First-principles data

HSE06 predicts that orthorhombic calcium metagermanate perovskite (uniaxial strain ε = -0.5% along [001]) has a calculated smallest direct gap of 4.044 eV.

rSCAN predicts that trigonal HfSn2S2Se4 (space group P3m1) has a calculated smallest direct gap of 1.287 eV.

HSE06 predicts that monoclinic Ca3PF3 (space group P2_1/m) has a calculated smallest direct gap of 1.752 eV.

PBEsol predicts that ScInAlN3 (space group P3m1) has a calculated smallest direct gap of 2.224 eV.

M06 predicts that tetragonal ZnIn2SiN4 (space group I-42m) has a calculated smallest direct gap of 2.864 eV.

HSE06 predicts that SrCu2O2 (space group I41/amd) (-2% uniaxial strain along [001]) has a calculated smallest direct gap of 3.281 eV. In experiments on unstrained SrCu2O2 (I41/amd), the band gap is 3.3 eV (298 K).

r²SCAN50 gives hexagonal potassium antimonide a calculated smallest direct gap of 2.636 eV. When it is measured, the band gap is 1.1 eV (α).

DSH gives rutile stannic oxide (space group P4_2/mnm) (uniaxial strain ε = +1.2% along [100]) a calculated smallest direct gap of 4.072 eV. Experiment gives unstrained SnO2 (P42/mnm) a band gap of 3.6 eV (300 K, optical).